formula & space group & case & measured & functional & calculated E_gap [eV] \\
\hline
Ir2Co(100) & C2/m & 9.3 Å slab & - & optPBE-vdW & 0.00 \\
ordered In0.2Ga0.8As(010) & Cm & 6.1 Å slab & In0.2Ga0.8As (alloy, F-43m): band gap = 1.13 eV (film, 300 K, direct; epitaxial single crystal on (100) GaAs, n = 1e17-1e18 cm-3, electroreflectance) & HSE12s & 0.91 \\
ScSbSe(110) & P4/nmm & 8.0 Å slab & - & r²SCAN & 0.00 \\
Ca4Mg(110) & P-421c & 9.9 Å slab & - & vdW-DF2 & 0.00 \\
Nb5VMo6Si4 & C2 & - & - & HSE06 & 0.00 \\
TaMnNiRh5 & Pmmm & - & - & r²SCAN & 0.00 \\
Ag2Cu3 & - & (101) thin film, approximately 8 Å thick, with In on the outermost Ag sites & - & vdW-DF-cx & 0.00 \\
CaPdSeO6(11-20) & P312 & 10.0 Å slab & - & HISS & 2.80 \\
Y3PSb2 & I4/mmm & (100) surface, 4.2 Å film & - & LDA & 0.40 \\
Y4AlGa3O12 & P-1 & - & - & HSE06 & 6.25 \\
In2AlTe4(101) & I-42m & 11.3 Å slab & - & r²SCAN & 0.26 \\
ZnO & Pnma & (001) surface, 7.8 Å film & bulk ZnO (phase not stated): band gap = 3.37 eV (bulk literature value) & HSE06 & 3.03 \\
perovskite calcium ruthenium trioxide & - & - & band gap = 0 eV (a metal, no gap) & HSE06 & 0.00 \\
Ir5CoAl4 & - & (110) thin film, approximately 8 Å thick, with Rh on the outermost Co sites & - & HSE06 & 0.00 \\
HgTl & Pm-3m & (110) surface, 10.6 Å film & - & vdW-DF & 0.00 \\
Rh4Pt5Zn & P4/mmm & (101) surface, 5.4 Å film & - & HISS & 0.00 \\